Calculated properties

When K4 Nb1 O12 Ta3 in Im-3m is calculated with r2SCAN+D3(BJ), the formation enthalpy is -2.92 eV per atom.
We ran r2SCAN+SOC on Mg3Zn2In in P4/mmm and found that its density of states within about 0.2 eV of the Fermi energy is 0.328 states/eV per atom.
When Ba2Mg3Si in R-3m is calculated with r2SCAN, the calculated band-gap energy is 0.00 eV.
We ran PBEsol on Zn5Se3Te2 in Imm2 and found that its min. optical phonon freq. at Γ (imag. as negative) is 44.85 cm⁻¹.
When cubic BN (+2.25% shear strain between [110] and [001]) is calculated with r2SCAN (remark: without LO-TO splitting), the ω_max(Γ) is 1073 cm⁻¹. Experimentally, unstrained BN (zinc blende (cubic), F-43m) has a highest zone-centre phonon of 1056 cm⁻¹ (Raman scattering).
When Mg1 Pt2 Sc1 Y1 in F222 is calculated with PBEsol, the calculated band-gap energy is 0.00 eV.
When ScInAl2N4 in P-4m2 (at 2.5 GPa) is calculated with BLYP, the volume per atom is 13.0 A^3/atom.
We ran r2SCAN on Fe2 Ga3 Ti3 in P-62m and found that its density of states within about 0.4 eV of the Fermi energy is 0.671 states/eV per atom and its maximum zone-centre vibrational frequency of the computational cell is 284.7 cm⁻¹.
We ran r2SCAN on Ag4 Pd1 Y1 in F-43m and found that its calculated density is 9.208 g/cm^3, its mean distance to the closest neighbouring atom is 2.862 Å, its lattice parameter a is 7.675 Å and its ⟨d_NN⟩ (Y site, 16-fold coordination) is 3.218 Å.
When Nb1 Pt6 Sn1 in P4/mmm is calculated with MACE-MPA-0 (machine-learned potential), the volume per atom is 16.4 A^3/atom.
We ran HSE06 on As3 Cu1 Hf2 in P-4m2 (on the lattice of CuHf2Sb3) and found that its calculated band-gap energy is 0.00 eV.
When Cl2 F2 In1 Rb1 in P4/mmm is calculated with PET-MAD-S 1.6 (machine-learned potential), the C44 is 11.87 GPa, the Hill-averaged Poisson ratio is 0.299, the polycrystalline longitudinal elastic wave velocity v_l is 4.522 km/s, the transverse acoustic velocity v_T in polycrystalline form is 2.420 km/s and the elastic-constant Debye temperature T_D is 278.2 K.
We ran r2SCAN on Ga1 Ir1 Sr2 in R3m and found that its formation enthalpy is -0.51 eV per atom.
We ran PBEsol on Mn4CoGa in C2/m (remark: doubtful) and found that its density of states within about 0.4 eV of the Fermi energy is 0.975 states/eV per atom, its electron spin polarization in an energy window around E_F is -9.62 %, its maximum zone-centre vibrational frequency of the computational cell is 303.5 cm⁻¹ and its maximum local spin moment is 1.985 μB.
When Cu1 Ta2 in P2_1/m is calculated with HSE06, the min. optical phonon freq. at Γ (imag. as negative) is 66.40 cm⁻¹.
When Cu1 Sb1 Se1 in Pmn2_1 is calculated with WC, the density of states within about 0.2 eV of the Fermi energy is 0.344 states/eV per atom.
When Ge1 O4 Ti1 in Cc (+2% biaxial strain in the (100) plane, other dimensions held) is calculated with SevenNet-0 (machine-learned potential), the min. optical phonon freq. at Γ (imag. as negative) is 10.24 cm⁻¹.
When Ag2 Au1 in Cmcm (on the lattice of Ag2In) is calculated with r2SCAN, the density of states within about 0.2 eV of the Fermi energy is 0.277 states/eV per atom, the direction-averaged ω_p is 7.741 eV and the direction-averaged ρλ is 10.42 10⁻¹⁶ Ω m².
When Al1 B1 N2 in P3m1 (+4.5% shear strain between [11-20] and [1-100]) is calculated with SCAN+rVV10, the strain-induced change in total energy is 6.835 meV/atom and the shearing stress (τ) is 5.671 GPa.
We ran r2SCAN on Ge5 Si1 Sn2 in Cm (+3% biaxial strain in the (001) plane, other dimensions held) and found that its mean distance to the closest neighbouring atom is 2.529 Å, its min. Sn–1NN distance is 2.662 Å and its longest Sn bond length in the first coordination shell is 2.697 Å.
We ran SevenNet-l3i5 (machine-learned potential) on scheelite-type HfGeO4 and found that its formation enthalpy is -2.60 eV per atom.
When Nb3 S5 Te3 Zr1 in P3m1 is calculated with rVV10, the min. optical phonon freq. at Γ (imag. as negative) is 18.10 cm⁻¹.
We ran PBEsol on Hg1 Li4 N2 in R-3m and found that its B_0 is 68 GPa.
We ran SCAN on Ge1 Hf2 Si1 in Pmn2_1 (remark: doubtful: it includes the strain energy of another functional's geometry) and found that its E_mix (ref. HfSi and HfGe, both Pnma) is 11.14 meV/atom.